Calculated properties

When Ag₂HgGeSe₂S₂ (space group P1) is calculated with r2SCAN+rVV10, the average volume per atom is 23.9 A^3/atom. When Mg₄HgCd₈Zn₃Te₁₆ (space group I4̄) is calculated with HSEsol, the average volume per atom is 32.5 A^3/atom. When MgPd₆Al₈ (space group R3̄) is calculated with r²SCAN, the average volume per atom is 16.1 A^3/atom. When LaB2O4Cl (P-1) is measured, the volume is 13.53 Å³/atom (diffraction). When LaB2O4Cl (space group P-1) is calculated with r²SCAN, the average volume per atom is 13.6 A^3/atom. We ran r2SCAN+rVV10 on K₂AgBiCl₆ (space group Fm3̄m) and found that its average volume per atom is 30.0 A^3/atom. When tetragonal SrHfO₃ (space group I4/mcm) is calculated with HSE, the average volume per atom is 13.7 A^3/atom. When Nb₁₆V₁₅IO₈₀ (space group Cm) is calculated with r²SCAN, the average volume per atom is 16.3 A^3/atom. When Tl₅Nb₂S₄Br₉ (space group Immm) is calculated with r2SCAN+rVV10, the average volume per atom is 28.7 A^3/atom. In experiments on LiSO3F (C2/m), the volume is 13.50 Å³/atom (diffraction). We ran r²SCAN on LiSO₃F (space group C2/m) and found that its average volume per atom is 13.0 A^3/atom. We ran r2SCAN+rVV10 on anti-K2NiF4-type Ca₄Bi₂O and found that its average volume per atom is 26.1 A^3/atom. We ran r²SCAN on PrIrAl₆ (space group P4/mmm) and found that its average volume per atom is 19.1 A^3/atom. We ran r²SCAN on Cu2HgIn2S5 (space group C2221) and found that its average volume per atom is 22.1 A^3/atom. Measurements on SrPd5 (P6/mmm) find a volume of 18.37 Å³/atom (diffraction). We ran r²SCAN on SrPd₅ (space group P6/mmm) and found that its average volume per atom is 18.6 A^3/atom. We ran r²SCAN on Ga12Si36C36AsN11 (space group Cm) and found that its average volume per atom is 10.7 A^3/atom. When Y₂Cu₃ (space group Cmcm) is calculated with r²SCAN, the average volume per atom is 19.6 A^3/atom. We ran r²SCAN on Cd₅ZnO₆ (space group P31m) and found that its average volume per atom is 15.4 A^3/atom. We ran r²SCAN on Ag₂MgGeS₄ (space group I4̄) and found that its average volume per atom is 22.4 A^3/atom. When NaGaTe₂ (space group I4/mcm) is calculated with r²SCAN, the average volume per atom is 29.1 A^3/atom. We ran r²SCAN on YZn₂ (space group Fd3̄m) and found that its average volume per atom is 18.8 A^3/atom. When Ca₂La₂MgTi₃O₁₂ (space group P1) is calculated with HSE, the average volume per atom is 11.7 A^3/atom. When Sr2Ta2O7 (Cmc21) is measured, the volume is 13.84 Å³/atom (diffraction). When Sr2Ta2O7 (space group Fd-3m) is calculated with r²SCAN, the average volume per atom is 13.7 A^3/atom. We ran r2SCAN+rVV10 on La₂Te₂S (space group Pnma) and found that its average volume per atom is 30.7 A^3/atom. When MnPt₄Cu₃ (space group R3̄m) is calculated with r²SCAN, the average volume per atom is 14.0 A^3/atom. When NdZr₁₅O₃₂ (space group P1) is calculated with PBE0, the average volume per atom is 12.0 A^3/atom. We ran r²SCAN on TiTa₄Re₁₁ (space group Pm3̄m) and found that its average volume per atom is 15.5 A^3/atom. We ran r²SCAN on TiIrZn (space group P6₃/mmc) and found that its average volume per atom is 14.5 A^3/atom. In experiments on LaBN2 (P-1), the volume is 12.64 Å³/atom (diffraction). We ran r²SCAN on LaBN2 (space group P-1) and found that its average volume per atom is 12.8 A^3/atom. We ran r²SCAN on Y₇V₈AsO₃₂ (space group I4̄) and found that its average volume per atom is 11.7 A^3/atom. When Ag₂C₃Se₃ (space group P1̄) is calculated with r²SCAN, the average volume per atom is 19.3 A^3/atom. We ran r2SCAN+U on ZnMnSnO₄ (space group P4₁22) and found that its average volume per atom is 12.1 A^3/atom. When Na₂Cd₃Cl₈ (space group R3̄m) is calculated with r2SCAN+rVV10, the average volume per atom is 25.3 A^3/atom. When Zn8Ge8Sb15S (space group C2) is calculated with HSEsol, the average volume per atom is 27.4 A^3/atom.